Simulation summary

[PBE, for the best-conducting or the mean polarisation] rhombohedral InSb2Te (space group R-3m), wavelength: 532, thickness: 10: energy ħω_pl of the lowest plasma resonance (highest-conductivity or mean polarisation) = 4.87 eV
[r²SCAN+rVV10] Bi8GaB23S48 (space group P1): calculated band gap = 2.31 eV
[r2SCAN] orthorhombic CuLa2RbSe3Te (space group Cmcm): V/N = 31.4 Å³ per atom
[r²SCAN+rVV10 with independent particles and G0W0's gap, at long wavelengths] trigonal AlO3Sn (space group P-31m): zero-frequency birefringence at the independent-particle level = 0.124, static refractive index in the independent-particle approximation = 1.83
[rev-vdW-DF2] rhombohedral I2Rb3 (space group R-3m): enthalpy of formation = -1.19 eV atom⁻¹
[r2SCAN] hexagonal As2CaNi2Y (space group P6_3/mmc): V/N = 18.8 Å³ per atom
[r2SCAN] Ca2B2O5 (space group P21/c): conduction-band density of states effective mass = 0.54 m_e, m*e along the lightest axis = 0.44 m_e, maximum directional electron effective mass = 0.65 m_e, interband spacing to the next-higher band at the electron band edge = 0.49 eV, DOS effective mass md* for holes = 6.17 m_e, smallest principal effective mass of holes = 1.37 m_e
[r²SCAN, from the Fermi surface] CaZn3 (space group P63/mmc): average plasma frequency = 5.68 eV
[r²SCAN+rVV10, averaged at 300 K] monoclinic BS (space group C2/m): avg. mh* = 1.62 m_e; vs measured: BS (R-3m): hole mass = 0.93 m_e (in the basal plane, 295 K, micro-ARPES)
[r2SCAN] triclinic AuRb (space group P-1): V/N = 33.7 Å³ per atom; vs measured: AuRb (Pm-3m): volume = 34.41 Å³/atom (293 K, diffraction)
[r2SCAN] rhombohedral InN3Ti4 (space group R-3m): total magnetic moment per atom = 0.00 μB per atom
[r2SCAN] tetragonal Ag2AsBaSn (space group I4mm): ρph(300 K) along the best-conducting direction (r2SCAN) = 33.19 micro-ohm cm, resistivity anisotropy ρ_max/ρ_min (r2SCAN) = 1.35, r2SCAN electron-phonon resistivity at 77 K in the Ziman approximation = 8.29 micro-ohm cm, r2SCAN relative temperature coefficient of the electron-phonon resistivity, d(ln ρ)/dT, at 300 K = 0.34 % per K, electron transport lifetime τtr at 300 K (Drude model, r2SCAN) = 8.6 fs, Drude plasma frequency calculated with r2SCAN = 3.96 eV
[r²SCAN+D4] trigonal BrCCdLu (space group P-3m1): mass per unit volume = 7.88 g/cm^3
[r²SCAN+rVV10] cubic Li2SbTl (space group Fm-3m): enthalpy of formation = -0.46 eV atom⁻¹
[PBEsol, quasi-harmonic to first order] Li2NiPb (space group F-43m): direction-averaged linear CTE at 300 K from PBEsol = 21.5 ×10⁻⁶ K⁻¹, thermodynamic Gruneisen parameter γth from PBEsol at T = 300 K = 1.57, αV BT (300 K, PBEsol) = 3.89 MPa/K
[r²SCAN+rVV10] cubic Cl6Cs2InY (space group Fm-3m): total magnetic moment per atom = 0.00 μB per atom